At the HSE level, orthorhombic VPSe (space group Immm, no. 71) (remark: doubtful) shows an atomic volume of 15.2 Å3/atom. According to PET-OMat-S (machine-learned potential), trigonal SiGe (space group P-3m1, no. 164) (-0.75% isotropic strain within the (0001) plane) has an atomic volume of 21.7 Å3/atom. According to GGA-PBEsol, Mg2Zn2S3Te (space group R3m) (-0.75% biaxial strain in the (0001) plane) has an atomic volume of 22.8 Å3/atom. According to r2SCAN+SOC, tetragonal Pt<sub>2</sub>Cu<sub>5</sub>Ni (space group I4/mmm, no. 139) (-1% isotropic strain within the (100) plane) (remark: doubtful: the average over energy may be far from the value at the Fermi level itself, and can even change the other way) has an electronic density of states near the Fermi level (within about 0.2 eV) of 0.706 states/eV per atom. According to HSE, orthorhombic Sc<sub>3</sub>InY<sub>2</sub>N<sub>6</sub> (space group Pmmm, no. 47) has a mass density of 5.590 g/cm3, a ⟨d<sub>NN</sub>⟩ of 2.313 Å, a cell parameter a of 3.298 Å, a lattice parameter b of 4.691 Å, a lattice constant c of 9.822 Å and a mean Y-site bond distance (CN = 6) of 2.342 Å. In experiments on NaCdPO4 (Pna21), the volume is 12.71 Å³/atom (diffraction). According to WC, tetragonal NaCdPO<sub>4</sub> (space group I-4, no. 82) has an atomic volume of 15.6 Å3/atom. According to HSE, Na (space group Im-3m) (-2.25% biaxial strain in the (111) plane, other dimensions held) has an electronic density of states near the Fermi level (within about 0.2 eV) of 0.397 states/eV per atom, a mean carrier speed at the Fermi energy of 12.31 10⁵ m/s, an energy relative to the unstrained structure of 2.469 meV atom⁻¹ and a ⟨σ<sub>∥</sub>⟩ (tension positive) of -0.497 GPa. At the GGA-PBEsol level, Ba4La2AlInO2 (space group I4/mmm) shows a ΔE<sub>f</sub> of -1.21 eV per atom. According to r²SCAN, hexagonal KLuO<sub>2</sub> (space group P6<sub>3</sub>/mmc, no. 194) (lattice fixed to that of KYO<sub>2</sub>) (remark: without LO-TO splitting) has a highest Γ-point phonon frequency of 482 cm^-1. When unstrained TaSe2 (P63/mmc) is measured, the volume is 21.75 Å³/atom (diffraction). According to r2SCAN+D3(BJ), 1T-TaSe<sub>2</sub> (space group P-3m1, no. 164) (-1% uniaxial deformation along [1-100]) has an atomic volume of 21.8 Å3/atom. In the lab, SrO (Fm-3m) shows a volume of 17.18 Å³/atom (diffraction). At the revTPSS level, B1 SrO shows an atomic volume of 17.4 Å3/atom. At the SevenNet-0 (machine-learned potential) level, trigonal Rh<sub>3</sub>As<sub>2</sub> (space group P-3m1, no. 164) shows a lowest ω<sub>opt</sub>(Γ) (< 0 if imaginary) of -41.78 cm^-1. At the optB88-vdW level, tetragonal Cu<sub>4</sub>Sn (space group I4/m, no. 87) (+0.8% isotropic strain within the (001) plane) shows an electronic density of states near the Fermi level (within about 0.2 eV) of 0.268 states/eV per atom, an energy relative to the unstrained structure of 0.204 meV atom⁻¹ and a ⟨σ<sub>∥</sub>⟩ (tension positive) of 0.677 GPa. According to GGA-PBEsol, hexagonal Hf<sub>3</sub>W<sub>3</sub>Ge<sub>2</sub>Si (space group P-62m, no. 189) has a theoretical E<sub>g</sub> of 0.00 eV. In experiments on LaIrP (I41md), the band gap is 0 eV (a metal, no gap). According to r²SCAN, tetragonal LaIrP (space group I4<sub>1</sub>md, no. 109) has a theoretical E<sub>g</sub> of 0.00 eV. At the r2SCAN+D3(BJ)-ATM level, tetragonal Fr<sub>2</sub>K<sub>2</sub>OBr<sub>2</sub> (space group I4/mmm, no. 139) shows a lowest ω<sub>opt</sub>(Γ) (< 0 if imaginary) of 27.80 cm^-1, a mean clamped-ion dielectric constant of 2.920 and a static refractive index n(0) averaged over directions of 1.709.